Crystal; Symmetry; Functional; Formation energy [eV per atom]; experiment
half-Heusler MnPtSn; F-43m; vdW-DF2; -0.28; -
B1 HfC; -; BEEF-vdW, with its ensemble's spread; -0.92; formation enthalpy -52.3 kcal/mol (298 K)
B1 YN; -; rev-vdW-DF2; -1.92; formation enthalpy -301 kJ/mol (298 K)
orpiment (As2S3); -; RPBE; -0.12; formation enthalpy -85.8 kJ/mol (α, orpiment, 298.15 K)
TiFe2O4; Imma; vdW-DF3-opt2; -2.01; TiFe2O4 (ulvöspinel, Fd-3m): formation enthalpy -1497.5 kJ/mol (298 K)
dolomite CaMgC2O6; R-3; PBEsol; -2.24; formation enthalpy -2326.3 kJ/mol, or -2.411 eV/atom (298.15 K)
CaO2H2; P-3m1; optB86b-vdW; -1.98; formation enthalpy -986.09 kJ/mol (single crystal, 298.15 K, solution calorimetry)
grossite (Al4CaO7); -; RPBE; -2.88; formation enthalpy -4025.8 kJ/mol (298 K)
V4GaS8; F-43m; r²SCAN; -1.14; -
Ag2Y; I4/mmm; revTPSS; -0.31; formation enthalpy -79.8 kJ/mol, or -0.2757 eV/atom (high-temperature direct synthesis calorimetry)
Sc2Cu2Sr3O5S2; I4/mmm; r2SCAN+rVV10; -2.70; -
corundum-type Ta2Mg4O9; -; HSE06, corrected for spin-orbit coupling; -2.93; -
hexagonal WC; -; revTPSS; -0.23; formation enthalpy -9.67 kcal/mol (α, 298.15 K)
cubic RbBH4; F-43m; vdW-DF2; -0.49; RbBH4 (Fm-3m): formation enthalpy -246 kJ/mol (298 K)
V4Ba3O13; C2/c; HSEsol; -2.86; -
livingstonite HgSb4S8; -; HSE06; -0.24; -